Calculated properties

| formula | symmetry | case | method | remark | result | measured |
|---|---|---|---|---|---|---|
| SbP$_3$O$_4$F$_4$ | P1 | - | RS-DDH | - | calculated E$_g$^dir 6.162 eV | - |
| ordered Mg$_{0.2}$Zn$_{0.8}$Se$_{0.4}$Te$_{0.6}$ | I-4m2 | uniaxial strain ∥ [001]: +2.4% | HSE06 | - | calculated E$_g$^dir 2.004 eV; strain energy 1.985 meV per atom; stress along the uniaxial loading direction (positive for tension) 1.000 GPa | - |
| AsF$_3$ | Pna2$_1$ | at 1.5 GPa | r2SCAN+D3(BJ) | - | calculated E$_g$^dir 5.791 eV | - |
| AsSO$_3$F | P2$_1$/m | - | PBEsol | - | calculated E$_g$^dir 3.974 eV | - |
| AuSrH$_3$ | R3m | - | LDA | doubtful: it relaxed to a cell whose proportions differ from the given one's by over 8% | calculated E$_g$^dir 2.379 eV | - |
| TiNBr | R-3m | uniaxial strain ∥ [11-20]: -3% | LDA (VWN) | - | calculated E$_g$^dir 1.047 eV | - |
| ZnAg$_2$SiSSe$_3$ | Cm | - | HSE06 | - | calculated E$_g$^dir 1.671 eV | - |
| ordered AlAs$_{0.8}$Sb$_{0.2}$ | I-4 | - | r2SCAN+rVV10 | - | calculated E$_g$^dir 2.047 eV | - |
| As$_2$Se$_3$ | R-3m | - | N12-SX | - | calculated E$_g$^dir 0.912 eV | As2Se3 (phase not stated): smallest direct gap 2.0 eV (single crystal, 300 K, optical absorption) |
| BN | P-6m2 | uniaxial strain ∥ [1-100]: -3% | LDA | - | calculated E$_g$^dir 4.342 eV | BN (hexagonal (h-BN), P63/mmc): smallest direct gap 6.45 eV (film, doped, 300 K, photocurrent excitation spectroscopy) |
| CaSrNCl | P-6m2 | - | GW (G0W0 from r2SCAN) | - | calculated E$_g$^dir 3.717 eV | - |
| ordered Mg$_{0.4}$Cd$_{0.2}$Zn$_{0.4}$Te | R3m | - | HSE06 | - | calculated E$_g$^dir 2.090 eV | - |
| AlBN$_2$ | R3m | shear strain of +0.75% between the [1-100] and [0001] directions | r²SCAN | - | calculated E$_g$^dir 4.442 eV | - |
| Sn3Pt2S8Se2 | P3m1 | -1.5% uniaxial strain along [11-20] | HSE06+D3(BJ) | - | calculated E$_g$^dir 2.076 eV; strain energy 2.165 meV per atom; stress along the uniaxial loading direction (positive for tension) -2.274 GPa | - |
| ordered In$_{0.75}$Al$_{0.25}$Sb$_{0.75}$As$_{0.25}$ | Pmm2 | - | revTPSS | doubtful: the gap is so narrow that the bands may be crossed or inverted | calculated E$_g$^dir 0.054 eV | - |
| Ga5P4Sb | Imm2 | -0.5% biaxial strain in the (100) plane | r²SCAN | - | calculated E$_g$^dir 1.015 eV | - |